Simulation summary

Crystal, Space group, System, Functional, Remark, Result, measured
PdPt3Se8, R-3m, holes, r2SCAN with spin–orbit coupling, "The undoped crystal's own electrons and holes change the coefficient by 10 μV/K or more up to 10²⁰ per cm³ at 300 K, up to 10²⁰ at 600 K and up to 10²¹ at 900 K, and the second set's often at heavier doping and lower temperature too. Those values, of which some even have their sign reversed, hang on the overlap, and on giving electrons and holes the same relaxation time. r2SCAN can close a real gap. HSE06 gives these bands a gap of 0.06 eV", thermoelectric power (TEP) at 600 K with doping of 1e+18 per cubic centimetre -32 μV K⁻¹; thermoelectric power (TEP) at 600 K with doping of 1e+19 per cubic centimetre -29 μV K⁻¹; thermoelectric power (TEP) at 600 K with doping of 1e+20 per cubic centimetre 5 μV K⁻¹; thermoelectric power (TEP) at 600 K with doping of 1e+21 per cubic centimetre 81 μV K⁻¹, -
ErSe2Tl, R-3m, calculated at 600 K, r2SCAN+rVV10, -, wavenumber below which modes carry 50% of the heat in a polycrystal with 100 nm grains 52 1/cm; wavenumber below which modes carry 90% of the heat in a polycrystal with 100 nm grains 147 1/cm, -
γII-lithium manganese orthosilicate, -, -, r2SCAN+U, without LO-TO splitting, highest-frequency Γ mode without LO–TO splitting 970 1/cm, -
Rb2CuVS4, Fddd, at 600 K, r2SCAN+rVV10, -, a-axis lattice thermal conductivity 1.1 W m-1 K-1; κ_lat (b axis) 0.47 W m-1 K-1; lattice thermal conductivity along the c axis 0.34 W m-1 K-1, -
delafossite CuInO2, R-3m, at 600 K, r2SCAN, -, frequency ω at which the normalized cumulative κ_L reaches 50% 62 1/cm; frequency ω at which the normalized cumulative κ_L reaches 90% 163 1/cm, -
Mn2Ga2S5, P-3m1, -, r2SCAN+rVV10, without LO-TO splitting, highest-frequency Γ mode without LO–TO splitting 447 1/cm, "highest zone-centre phonon = 432 cm⁻¹ (single crystal, Raman)"
defect chalcopyrite zinc thiogallate, I-4, electrons as charge carriers, r2SCAN with spin–orbit coupling, -, thermoelectric power (TEP) at 900 K with doping of 1e+18 per cubic centimetre -472 μV K⁻¹; thermoelectric power (TEP) at 900 K with doping of 1e+19 per cubic centimetre -280 μV K⁻¹; thermoelectric power (TEP) at 900 K with doping of 1e+20 per cubic centimetre -130 μV K⁻¹, -
HfGeO4, I41/amd, holes, r2SCAN with spin–orbit coupling, -, thermoelectric power (TEP) at room temperature with doping of 1e+18 per cubic centimetre 702 μV K⁻¹; thermoelectric power (TEP) at room temperature with doping of 1e+19 per cubic centimetre 505 μV K⁻¹; thermoelectric power (TEP) at room temperature with doping of 1e+20 per cubic centimetre 312 μV K⁻¹; thermoelectric power (TEP) at room temperature with doping of 1e+21 per cubic centimetre 151 μV K⁻¹, -
Sr3In2P4, Pnnm, -, r2SCAN+rVV10, -, gravimetric heat capacity at constant volume (298 K) 0.340 J/(g K), -
2H-silver indium oxide, -, -, r2SCAN, -, vib. free energy (50 K) 53 meV per atom; vib. free energy (100 K) 50 meV per atom; vib. free energy (200 K) 35 meV per atom; vib. free energy (298 K) 12 meV per atom; vib. free energy (600 K) -97 meV per atom; vib. free energy (1000 K) -298 meV per atom, -
FeTi4S8, C2/m, "Fe 2p core level, reference: LaFePO, in space group 129", r2SCAN, -, E_B referred to the Fermi level 706.92 eV; core-level binding energy shift 0.12 eV; core-level binding energy shift due to initial-state effects 0.66 eV; final-state contribution to the core-level shift -0.54 eV, -
I-phase copper(I) tetrathiomolybdate, -, calculated at 300 K, r2SCAN+rVV10, -, κ_L 7.0 W m-1 K-1; isotopically pure lattice thermal conductivity 7.1 W m-1 K-1; polycrystalline lattice thermal conductivity (100 nm grain size) 4.7 W m-1 K-1; thermal diffusivity of the lattice 4.0 mm²/s; constant-volume heat capacity 1.76 MJ/(m³ K); heat-capacity-weighted mean anharmonic linewidth relative to frequency (%) 1.4, -